HSE06 hybrid DFT run on CdSnSe2, isolated sheet finished: calculated min. direct gap = 1.569 eV
HSEsol run on cubic SnS2 [#227] finished: calculated electronic band gap = 1.97 eV [experiment: SnS2 (2H polytype, hexagonal layered, P-3m1): band gap = 2.25 eV (single crystal, 300 K, FTIR optical absorption)]
GW (G0W0@LDA) run on B1 SrO, at 10 GPa finished: calculated electronic band gap = 5.33 eV [experiment: SrO (Fm-3m) at ambient pressure: band gap = 5.8 eV]
DFT-LDA run on trigonal Ga2InScO6 [#164] finished: calculated min. direct gap = 1.971 eV